Computed values

According to PET-MAD-S 1.6 (machine-learned potential), GaInNSb (space group Cm) has a formation energy of 0.35 eV per atom.

At the GGA-PBEsol level, orthorhombic tridymite (silicon dioxide) (space group C2221) ((001) in-plane biaxial strain of +1.5%) shows an energy relative to the unstrained cell of 0.790 meV/atom and a mean in-plane stress, positive in tension of 0.840 GPa.

According to PET-MAD-S 1.6 (machine-learned potential), CdO3Zn2 (space group Imm2) ((001) in-plane biaxial strain of -0.75%) has an energy relative to the unstrained cell of 0.303 meV/atom and a mean in-plane stress, positive in tension of -0.514 GPa.

At the PET-MAD-S 1.6 (machine-learned potential) level, Au5Pt6Zn (space group P-6m2) shows a formation energy of -0.04 eV per atom.

According to PET-MAD-S 1.6 (machine-learned potential), Ga3AlN4 (space group P3m1) (+3% biaxial strain in the (0001) plane, other dimensions held) has a lowest optical phonon at the zone centre (negative if imaginary) of 111.6 cm⁻¹.

According to SevenNet-0 (machine-learned potential), GeSi (space group P1) (pressurized to 5 GPa) (remark: doubtful) has a lowest optical phonon at the zone centre (negative if imaginary) of 77.82 cm⁻¹.

At the PBE+U level, NiCO3 (space group R-3c) (remark: not the ground state) shows a volume of 9.3 Å³ per atom. Experiment gives it a volume of 9.05 Å³/atom (diffraction).

According to GGA-PBEsol, CN3Nb4 (space group Cmmm) ([001], [010] shear strain component = +3.38%) has a calculated band gap of 0.00 eV.

According to GGA-PBEsol, Br6MgPbSn (space group P312) (pressurized to 6 GPa) (remark: without LO-TO splitting) has a highest zone-center phonon frequency of 284 cm⁻¹.

According to RPBE, CdHg2MgSTe3 (space group Amm2) (remark: doubtful: it includes the strain energy of another functional's geometry) has an energy relative to the Pm order of -0.642 meV/atom.

According to SCAN, SrZrSe3 (space group P63/mmc) (remark: doubtful) has a density of states within about 0.2 eV of the Fermi level of 0.095 states/eV per atom.

According to r²SCAN, TiTa3Nb2C3 (space group Cm) (-1% biaxial strain in the (001) plane) has a volume of 13.6 Å³ per atom.

At the AM05 level, Pb2SnTiO6 (space group P4mm) shows a hole mass (harmonic mean over directions) of 0.598 m_e.

According to GGA-PBE, Pb6SeSnTe6 (space group R3m) has a calculated band gap of 0.60 eV.

According to r²SCAN, Mo3N8Ta4W (space group C2/m) has a shortest distance from Mo to its first shell of neighbours of 2.205 Å and a longest distance from Mo to its first shell of neighbours of 2.222 Å.

According to WC, MoAg (space group P4/nmm) has a density of states within about 0.2 eV of the Fermi level of 0.862 states/eV per atom and a mean Fermi velocity of 3.857 10⁵ m/s.